Q: What does PET-OMat-S (machine-learned potential) give for rosiaite-type nickel(II) antimonate (remark: without LO-TO splitting)?
A: The ω_max(Γ) is 627 cm⁻¹.

Task: estimate the DFT (PBEsol) result for monoclinic PdPt3Hf4 [Pm, monoclinic] (remark: without LO-TO splitting).
Answer: ω_max(Γ) 172 cm⁻¹

Q: What does SevenNet-l3i5+D3(BJ) (machine-learned potential) give for orthorhombic LuLaMgO4 [Aem2, orthorhombic] (remark: without LO-TO splitting)?
A: The ω_max(Γ) is 689 cm⁻¹.

Task: estimate the PET-OMat-S (machine-learned potential) result for tetragonal VRbCs2OF5 [I4mm, tetragonal] (remark: without LO-TO splitting).
Answer: ω_max(Γ) 864 cm⁻¹

Task: estimate the PET-MAD-S 1.6 (machine-learned potential) result for trigonal lithium hexafluoroplumbate(IV) [P321, trigonal] (remark: without LO-TO splitting).
Answer: ω_max(Γ) 536 cm⁻¹

Q: What does PET-OMAD-S (machine-learned potential) give for tetragonal Sn3In5 [P4/mmm, tetragonal] (remark: doubtful: it relaxed to a cell whose proportions differ from the given one's by over 8%; without LO-TO splitting)?
A: The ω_max(Γ) is 109 cm⁻¹.

Q: What does DFT (PBEsol) give for Ti2Ir7 [Fmmm] (remark: without LO-TO splitting)?
A: The ω_max(Γ) is 322 cm⁻¹.

Task: estimate the r2SCAN meta-GGA result for monoclinic HgCdTl4Te4 [P2/m, monoclinic] (remark: doubtful: it relaxed to a cell whose proportions differ from the given one's by over 8%; without LO-TO splitting).
Answer: ω_max(Γ) 225 cm⁻¹

Q: What does DFT (PBEsol) give for monoclinic dibarium pyrophosphate [C2/m, monoclinic] (remark: without LO-TO splitting)?
A: The ω_max(Γ) is 1051 cm⁻¹.

Q: What does PET-MAD-S 1.6 (machine-learned potential) give for rhombohedral Pb7S6Se [R-3, rhombohedral] (remark: without LO-TO splitting)?
A: The ω_max(Γ) is 208 cm⁻¹.

Task: estimate the SOGGA result for orthorhombic YIn2ScN4 [Pmm2, orthorhombic] (remark: without LO-TO splitting).
Answer: ω_max(Γ) 603 cm⁻¹

Task: estimate the PET-OMat-S (machine-learned potential) result for rhombohedral CdPb4Se2Te3 [R3m, rhombohedral] (remark: without LO-TO splitting).
Answer: ω_max(Γ) 147 cm⁻¹

Q: What does rev-vdW-DF2 give for 2H-SnS2 [P-3m1] (remark: without LO-TO splitting)?
A: The ω_max(Γ) is 329 cm⁻¹.
Measurements on it find a highest zone-centre phonon of 339 cm⁻¹ (single crystal, room-temperature far-infrared reflectivity).

Task: estimate the DFT (PBEsol) result for CsRhS2 [R3m] (remark: without LO-TO splitting).
Answer: ω_max(Γ) 322 cm⁻¹

Q: What does PET-MAD-S 1.6+D3(BJ) (machine-learned potential) give for monoclinic C38H22 [P21/c, monoclinic] (remark: without LO-TO splitting)?
A: The ω_max(Γ) is 3185 cm⁻¹.

Q: What does PET-MAD-S 1.6 (machine-learned potential) give for Rb2K2AgAuAs2 [Pm] (remark: without LO-TO splitting)?
A: The ω_max(Γ) is 218 cm⁻¹.

Q: What does DFT (PBEsol) give for orthorhombic Al2InSb3 [Imm2, orthorhombic] (remark: without LO-TO splitting)?
A: The ω_max(Γ) is 307 cm⁻¹.

Q: What does vdW-DF give for trigonal RhTeBr [P3m1, trigonal] (remark: without LO-TO splitting)?
A: The ω_max(Γ) is 222 cm⁻¹.

Task: estimate the DFT (PBEsol) result for cubic Au3Ti [Pm-3m, cubic] (remark: without LO-TO splitting).
Answer: ω_max(Γ) 165 cm⁻¹

Q: What does SevenNet-0 (machine-learned potential) give for L10 NiFe [P4/mmm, tetragonal] (at 2 GPa) (remark: without LO-TO splitting)?
A: The ω_max(Γ) is 284 cm⁻¹.

Task: estimate the MACE-MPA-0 (machine-learned potential) result for trigonal strontium metavanadate [P-31m, trigonal] (remark: without LO-TO splitting).
Answer: ω_max(Γ) 712 cm⁻¹

Task: estimate the DFT (PBEsol) result for In2Sc3BN6 [Pm] (remark: without LO-TO splitting).
Answer: ω_max(Γ) 1173 cm⁻¹

Q: What does MACE-MPA-0 (machine-learned potential) give for tetragonal AgAuTi [I4mm, tetragonal] (remark: without LO-TO splitting)?
A: The ω_max(Γ) is 213 cm⁻¹.

Q: What does DFT (PBEsol) give for monoclinic AgAu4Hf [C2/m, monoclinic] (remark: without LO-TO splitting)?
A: The ω_max(Γ) is 156 cm⁻¹.

Q: What does rev-vdW-DF2 give for orthorhombic silicon(IV) selenide (+3% biaxial strain in the (001) plane) (remark: without LO-TO splitting)?
A: The ω_max(Γ) is 486 cm⁻¹.
Measurements on unstrained SiSe2 (bulk chain structure of edge-sharing tetrahedra, Ibam) find a highest zone-centre phonon of 515 cm⁻¹ (Raman).

Task: estimate the optPBE-vdW result for cubic SnIrTiLi [F-43m, cubic] (remark: without LO-TO splitting).
Answer: ω_max(Γ) 387 cm⁻¹

Q: What does DFT-LDA give for CoNi4 [I4/mmm] (remark: without LO-TO splitting)?
A: The ω_max(Γ) is 305 cm⁻¹.

Q: What does rVV10 give for triclinic C13H12N2O2 [P-1, triclinic] (at 3 GPa) (remark: without LO-TO splitting)?
A: The ω_max(Γ) is 3155 cm⁻¹.

Task: estimate the PET-OMAD-S (machine-learned potential) result for orthorhombic Mg2HgTe3 [Imm2, orthorhombic] (remark: without LO-TO splitting).
Answer: ω_max(Γ) 246 cm⁻¹

Q: What does DFT (PBEsol) give for tetragonal RhMnHf2 [P4/mmm, tetragonal] (remark: without LO-TO splitting)?
A: The ω_max(Γ) is 239 cm⁻¹.

Task: estimate the PET-OMAD-S (machine-learned potential) result for rhombohedral Y5N [R-3m, rhombohedral] (remark: without LO-TO splitting).
Answer: ω_max(Γ) 384 cm⁻¹

Q: What does PET-OMAD-S (machine-learned potential) give for cubic Zn4RuLu [F-43m, cubic] (remark: without LO-TO splitting)?
A: The ω_max(Γ) is 323 cm⁻¹.